Calculated properties

Crystal & Space group & Case & Theory & Remark & Result & measured \\
\hline
Hf2Nb3 & Fmmm & (010) surface, 9.8 Å film & DFT-PBEsol & - & calculated energy gap 0.00 eV & - \\
YScInN$_3$ & P3m1, No. 156 & (11$\bar{2}$0) surface plane, slab thickness = 10.1 Å & DFT-HSE06 & - & calculated energy gap 1.88 eV & - \\
MgZn$_4$Te$_5$ & R3m, No. 160 & - & WC & doubtful: it includes the strain energy of another functional's geometry & ΔE$_f$ -0.36 eV atom⁻¹ & - \\
potassium tetrachloroferrate(III) & P2$_1$/c, No. 14 & - & MACE-MPA-0 (machine-learned potential) & - & incompressibility 10 GPa & - \\
Ti$_4$Fe$_3$Co & Im$\bar{3}$m, No. 229 & - & EAM (force field) & - & V/N 14.1 Å³/atom & - \\
tantalum & Im$\bar{3}$m, No. 229 & (111) surface plane, slab thickness = 5.7 Å & DFT-PBEsol & - & mean nearest-neighbour distance 2.672 angstrom; film thickness (nucleus to nucleus) 4.146 angstrom; shortest interatomic distance 2.668 angstrom & - \\
Ti$_2$CN & R$\bar{3}$m, No. 166 & (10$\bar{1}$0) surface plane, slab thickness = 5.2 Å & DFT-PBEsol & - & surface energy σ 3.90 J/m2 & - \\
GaAlNP & P3m1, No. 156 & (11$\bar{2}$0) surface plane, slab thickness = 8.7 Å & DFT-PBEsol & - & ionisation energy 5.01 eV & - \\
GeSn$_2$SiO$_8$ & Pmmm, No. 47 & - & DFT-PBE & - & average electron effective mass 0.21 m_e & - \\
Zn$_4$TeSe$_3$ & P$\bar{4}$3m, No. 215 & - & HSE06@PBE & - & calculated largest energy gap near the Fermi level 1.829 eV; calculated energy separation between the highest filled and lowest empty states 1.829 eV & - \\
In$_2$GaAl$_2$P$_5$ & Cm, No. 8 & - & DFT-r2SCAN & - & calculated largest energy gap near the Fermi level 1.552 eV; calculated energy separation between the highest filled and lowest empty states 1.552 eV & - \\
lautite (CuAsS) & - & (001) surface plane, slab thickness = 5.4 Å & DFT (LDA) & - & electronic density of states near the Fermi level (within about 0.2 eV) 0.315 states/eV per atom & - \\
Pt2Si & I4/mmm & (100) surface, 3.9 Å film & DFT-PBE & - & vacuum work function 5.41 eV & Pt2Si (I4/mmm): work function = 5.6 eV (approximate mid-value of reported values) \\
GaAlO$_3$ & R$\bar{3}$, No. 148 & (10$\bar{1}$1) surface plane, slab thickness = 16.3 Å & HSE06@PBE & - & EA 4.12 eV & - \\
ZrSn$_2$S$_6$ & C2/m, No. 12 & freestanding sheet, 2-layer & r²SCAN+D3(BJ) & - & mean nearest-neighbour distance 2.560 angstrom; geometric thickness (center to center of the outermost atoms) 8.917 angstrom; average interlayer spacing 5.968 angstrom & - \\
wurtzite MgTe & P63mc & (10-10) surface, 16.0 Å film & PET-MAD-S 1.6 (machine-learned potential) & - & surface energy σ 0.34 J/m2 & - \\
GeSiO$_4$ & P321, No. 150 & - & DFT-PBE & - & average electron effective mass 0.58 m_e & - \\
SnPS$_3$ & - & Pb atom occupying a Sn lattice site (Pb$_{Sn}$) in a sheet, site fraction 1/6 & DFT-PBE & - & EA 4.15 eV & - \\
W$_4$Mo & C2/m, No. 12 & (100) surface plane, slab thickness = 19.3 Å & DFT-PBEsol & - & electronic density of states near the Fermi level (within about 0.2 eV) 0.601 states/eV per atom & - \\
2H-WSSe & P63mc & sheet, 2 layers & rev-vdW-DF2 & doubtful & EA 3.44 eV & - \\
monoclinic ZrO2 & P21/c & (010) surface, 10.5 Å film & DFT-r2SCAN & - & surface energy σ 2.58 J/m2 & ZrO2 (monoclinic, P21/c): mean surface energy = 1.9 J/m² (surface enthalpy, derived from calorimetric data) \\
TlGaTe2 & I4/mcm & (101) surface, 5.3 Å film & HSE06@PBE & - & calculated energy gap 1.16 eV & bulk TlGaTe2 (I4/mcm): band gap = 0.84 eV (thermal gap from electrical transport) \\
HfNi & - & (010) surface slab, ca. 15 Å thick, outermost hafnium exchanged for titanium & DFT-PBEsol & - & vacuum work function 4.12 eV & - \\
Mg$_3$H$_2$Cl$_4$ & - & (100) surface slab, ca. 7 Å thick, in the ordered crystal's own setting & SCAN & - & EA 2.73 eV & - \\